Computed values

ZrTiSnS6 [P3m1, No. 156], Sc-on-Ti substitution, 1 in 4 by r²SCAN+D3(BJ) => maximum local spin moment 0.106 μB
La2ZnVO6 [R-3] by N12 => maximum local spin moment 0.881 μB
Ba2MnTe3 [Pnma, No. 62] by DFT (r2SCAN) (remark: not the ground state) => maximum local spin moment 4.477 μB
Pd2NiF8 (100) [C2/m, No. 12], 8.9 Å film by HISS (remark: not the ground state) => maximum local spin moment 1.061 μB
MgS [Pmmn, No. 59], Bi-on-Mg substitution (site 2 of 2), 1 in 24 by rev-vdW-DF2 (remark: doubtful: the result may have an error that comes from the set-up or the analysis) => maximum local spin moment 0.421 μB
BaV3O8 [P21/m] by LDA+U => maximum local spin moment 0.973 μB
rhombohedral NdOF [R-3m], (0001) surface, 6.5 Å film by DFT (r2SCAN) => maximum local spin moment 2.918 μB
Tl2RuCl2Br4 (110) [C2/m, No. 12], 17.0 Å film by DFT (r2SCAN) => maximum local spin moment 1.418 μB
Sr4IrO6 [R-3c, No. 167] by DFT (PBEsol) => maximum local spin moment 0.435 μB
Ti2VSe6 [C2/m, No. 12] by HISS => maximum local spin moment 1.841 μB
alpha-NiMoO4 [C2/m, No. 12] by OFR2 => maximum local spin moment 1.564 μB [expt.: ordered moment = 1.45 μB (for Ni, 1.5 K, neutron powder diffraction)]
Cs4IrO4 [C2/m, No. 12] by DFT-LDA (remark: doubtful: the smearing may have much effect on the result) => maximum local spin moment 1.258 μB
BaVF6 [R-3m, No. 166] by DFT (PBEsol) => maximum local spin moment 0.815 μB
Mg7NiO8 [P4/mmm] by HLE17 => maximum local spin moment 1.595 μB
Tl2MnSnCl6 [R-3] by BEEF-vdW (remark: not the ground state) => maximum local spin moment 4.446 μB
HoSI [Pmmn, No. 59], free-standing 2D crystal, 1 layer by HSE06+D3(BJ) => maximum local spin moment 3.950 μB
CoCuF6 [C2/m] by HISS => maximum local spin moment 3.323 μB
KRuO3 (010) [P21/c, No. 14], 8.2 Å film by r²SCAN+D3(BJ)-ATM => maximum local spin moment 0.467 μB
SiO2 [P6322, No. 182], Re-on-Si substitution, 1 in 12 by DFT (r2SCAN) (remark: doubtful) => maximum local spin moment 0.493 μB
Y2Mo2O7 [Fd-3m, No. 227] by HISS => maximum local spin moment 1.337 μB
CsCuF3 (100) [P4/mbm, No. 127], 12.9 Å film by DFT (r2SCAN) (remark: doubtful) => maximum local spin moment 0.772 μB
Sr3HfFe2O9 [P-3m1], Ru substituting for Fe, 1 in 6 by DFT (r2SCAN) (remark: doubtful: the cells may differ in a second way, such as a distortion that only some of them made, so their differences needn't come from the stated change) => maximum local spin moment 3.748 μB
MgCdCoAs2O8 [P1] by DFT (r2SCAN) => maximum local spin moment 2.691 μB
SrFeCr2O8 [P-3m1, No. 164], neutral missing O atom (1-fold site), 36-atom cell by DFT (r2SCAN) => maximum local spin moment 3.752 μB